Calculated properties

CdMnTe2 (P-3m1), under uniaxial strain of -2% in the [0001] direction by LDA -> mean magnitude of the group velocity on the Fermi surface 3.581 10⁵ m/s, spin polarization near EF -9.49 %, largest on-site spin moment 3.780 Bohr magnetons, total energy per atom referenced to zero strain 1.039 meV/atom, σ_uniaxial (tensile > 0) -0.546 GPa
Gd12Ni6Pb (Im-3) by PBE+U -> magnetization M 4.7 μB/atom
Ba2TaRuO6 (P4/mmm), under uniaxial strain of -1% in the [100] direction by r2SCAN -> mean atomic volume 13 Å^3/atom
FeNbO2Se2 (P2/m), FM state by HSE06 -> theoretical band gap 0.0 eV
aphthitalite (K3NaS2O8) by PBEsol (remark: without LO-TO splitting) -> maximum zone-center phonon frequency (no LO-TO splitting) 1159 cm⁻¹
Ta (Fm-3m) by AM05 -> DOS(EF) 1.173 states/eV per atom, mean magnitude of the group velocity on the Fermi surface 5.879 10⁵ m/s
SnGe2S3 (P4/mmm) by r2SCAN -> ΔHf -0.2 eV/atom
PtSeTe (P3m1), +2.4% uniaxial strain along [11-20] by MACE-MPA-0 (machine-learned potential) (remark: doubtful: it relaxed to a cell whose proportions differ from the given one's by over 8%) -> mean atomic volume 24 Å^3/atom
MnS (I-4m2) by PBEsol -> mean atomic volume 19 Å^3/atom [expt.: MnS (F-43m): volume = 21.95 Å³/atom (diffraction)]
TaVC2 (P-6m2) by PBEsol -> in-plane ρ0 × λ (⊥ c) 10.96 10⁻¹⁶ Ω m², product of resistivity and electron mean free path along the c direction 5.840 10⁻¹⁶ Ω m²
LuFe6Ge3Si3 (P-6m2), +1.6% uniaxial strain along [0001] by PBE -> magnetization M 0.6 μB/atom
PdNi3GeSi3 (Pm) by PET-OMat-S (machine-learned potential) -> Hill shear modulus 54.32 GPa, polycrystalline Young's modulus (Hill) 145.3 GPa, Poisson's ratio (Hill) 0.338, longitudinal wave velocity of the polycrystalline aggregate 5.676 km s⁻¹, speed of sound (shear waves, polycrystal) 2.811 km s⁻¹, Debye temperature ΘD from the average sound velocity 396.8 K
CsCl-type potassium bromide, pressure: 8 GPa by LDA -> mean electronic dielectric constant ε∞ 3.498, isotropically averaged refractive index n(λ → ∞) 1.870, extraordinary minus ordinary refractive index 0.000 [expt.: KBr (Fm-3m) at ambient pressure: electronic permittivity = 2.35 (290 K), refractive index = 1.56 (at 587.6 nm, 295 K)]
FeCoPtNi (Pmmm), under uniaxial strain of +0.75% in the [010] direction by EAM (force field) -> total energy per atom referenced to zero strain 0.152 meV/atom, σ_uniaxial (tensile > 0) 0.550 GPa
WSSe, 2D sheet, both in-plane lattice constants changed by -1.2% by r2SCAN -> lowest Γ-point phonon frequency excluding acoustic modes (imaginary reported as negative) 204.8 cm⁻¹
Mo6Cr6Fe (R-3m) by PBE -> magnetization M 0.0 μB/atom
Pb2LaNbO6 (Fm-3m) by HSE06@PBE -> theoretical band gap 2.9 eV
Rb2CoAs2 (Cmcm) by PBE -> mean atomic volume 30 Å^3/atom
tausonite (strontium titanium trioxide) by GLLB-SC -> theoretical band gap 3.8 eV [expt.: band gap = 3.2 eV (cubic perovskite)]
Li2TiWO6 (R3) by PET-OMAD-S (machine-learned potential) -> lowest Γ-point phonon frequency excluding acoustic modes (imaginary reported as negative) 159.0 cm⁻¹
TaZn2 (Fd-3m), -1% uniaxial strain along [111] by r2SCAN+SOC -> mean atomic volume 14 Å^3/atom
Ru4PdNi3Si4 (Pm), under uniaxial strain of -1% in the [010] direction by PET-OMat-S (machine-learned potential) -> mean atomic volume 13 Å^3/atom
Ti2V2Si3Hf (Pmmm) by PET-OMat-S (machine-learned potential) -> bulk modulus B 146 GPa
CrMoN2 (P3m1) by MACE-MPA-0 (machine-learned potential) -> bulk modulus B 365 GPa
Be5Hf (P6/mmm) by PBEsol -> density of states within about 0.2 eV of the Fermi energy 0.224 states/eV per atom
BaSrAl7Ge (P4mm) by PBEsol -> theoretical band gap 0.0 eV
zinc monoxide, 2D sheet, both in-plane lattice constants changed by +0.75% by PBEsol -> mean NN distance 2.004 Å, vertical distance between the top and bottom atoms 0.000 Å, shortest O–neighbor distance in the first coordination shell 2.004 Å, largest O–ligand distance in the first coordination shell 2.004 Å
VPtSSe3 (P3m1) by PBE (remark: doubtful: it includes the strain energy of another functional's geometry) -> ΔHf -0.5 eV/atom
Ge2SiC (P3m1), biaxial ε∥ = +1.5%, (0001) plane by LDA -> total energy per atom referenced to zero strain 3.970 meV/atom, average in-plane stress (tensile positive) 3.034 GPa
hexagonal lanthanum sesquioxide (P-3m1) by SCAN -> theoretical lowest direct bandgap 4.354 eV [expt.: La2O3 (C-form, Ia-3): optical gap = 5.6 eV (film, onset of strong absorption, UV absorption edge)]
Cd3ZnS3Se (Imm2) by HSE06@PBE -> theoretical band gap 2.0 eV
Zr3TiO8 (Amm2) by r2SCAN -> ΔHf -3.6 eV/atom